Computed values

tetragonal Mg2PdZn (P4/mmm) by revPBE (remark: doubtful) -> average Fermi velocity 9.790 10⁵ m/s
cubic CoFe (Pm-3m) by RPBE (remark: doubtful) -> average Fermi velocity 3.826 10⁵ m/s
titanium mononitride by DFT (PBE) (remark: doubtful) -> average Fermi velocity 7.044 10⁵ m/s
orthorhombic CoCu3 (Cmmm), +3% equibiaxial strain in (001) by MS2 -> average Fermi velocity 5.983 10⁵ m/s, maximum local spin moment 1.856 Bohr magnetons
AuCu3-type MgPd3 by DFT (PBE) (remark: doubtful) -> average Fermi velocity 3.487 10⁵ m/s
B2 RuZr by WC (remark: doubtful) -> average Fermi velocity 6.200 10⁵ m/s
rhombohedral nickel trialuminide (R-3m), +1.5% biaxial strain in (0001), no Poisson relaxation by rSCAN (remark: doubtful) -> average Fermi velocity 6.937 10⁵ m/s
cubic zirconium(I) chloride (F-43m) by DFT (PBEsol) (remark: doubtful) -> average Fermi velocity 3.654 10⁵ m/s
orthorhombic CPbSnTi (Pmm2) by PBE+D3(BJ) (remark: doubtful) -> average Fermi velocity 3.897 10⁵ m/s
tetragonal Mn2SeTe (P-4m2) by DFT-LDA (remark: not the ground state) -> average Fermi velocity 1.991 10⁵ m/s, maximum local spin moment 4.253 Bohr magnetons
δ-WN (P-6m2), +2% biaxial strain in the (0001) plane by DFT (PBE) -> average Fermi velocity 6.860 10⁵ m/s, strain energy 14.20 meV per atom, average in-plane stress (tensile positive) 11.63 GPa
cubic Al3Co (Pm-3m) by AM05 (remark: doubtful) -> average Fermi velocity 5.474 10⁵ m/s
cubic Co3Fe (Pm-3m), fixed Pt3Fe cell by PW91 -> average Fermi velocity 2.690 10⁵ m/s, spin polarization near EF -72.67 %, maximum local spin moment 2.920 Bohr magnetons
rock salt chromium mononitride, -3% uniaxial deformation along [111] by AM05 (remark: not the ground state) -> average Fermi velocity 2.371 10⁵ m/s, spin polarization near EF 63.11 %, maximum local spin moment 1.970 Bohr magnetons; vs experiment: unstrained CrN (Fm-3m): ordered moment 2.4 μB (for Cr, in the orthorhombic phase below the Néel point, by neutron diffraction)
trigonal AsGaInN (P3m1) by DFT-LDA (remark: doubtful) -> average Fermi velocity 4.908 10⁵ m/s
simple cubic elemental antimony by PBEsol+D3(BJ) -> average Fermi velocity 16.10 10⁵ m/s
rock-salt ZrO (Fm-3m) by DFT (r2SCAN) (remark: doubtful) -> average Fermi velocity 6.793 10⁵ m/s
tetragonal indium monobismuthide (P4/nmm) by r²SCAN+rVV10 -> average Fermi velocity 6.709 10⁵ m/s
orthorhombic CoFeNi (Imm2), +3% uniaxial deformation along [010] by DFT-LDA -> average Fermi velocity 2.202 10⁵ m/s, maximum local spin moment 2.124 Bohr magnetons, strain energy 3.230 meV per atom, σ_uniaxial (tensile > 0) 4.586 GPa
trigonal AgIn (P3m1) by DFT (r2SCAN) -> average Fermi velocity 9.958 10⁵ m/s
delta-TaN (Fm-3m) by DFT (PBE) -> average Fermi velocity 9.987 10⁵ m/s
CdSe (Fm-3m), +3.6% uniaxial strain along [111], other dimensions held by DFT (PBE) -> average Fermi velocity 4.095 10⁵ m/s, strain energy 7.654 meV per atom, σ_uniaxial (tensile > 0) 3.135 GPa
cubic In3Mg (Pm-3m), fixed NaIn3 cell by r²SCAN+D3(BJ) (remark: doubtful) -> average Fermi velocity 13.54 10⁵ m/s
cubic Al2CoRu (Fm-3m) by DFT (r2SCAN) -> average Fermi velocity 6.313 10⁵ m/s, Hill shear modulus 128.3 GPa, Young's modulus (Voigt–Reuss–Hill average) 319.4 GPa, elastic stiffness c11 364.0 GPa, elastic stiffness c12 130.4 GPa, elastic stiffness c44 136.6 GPa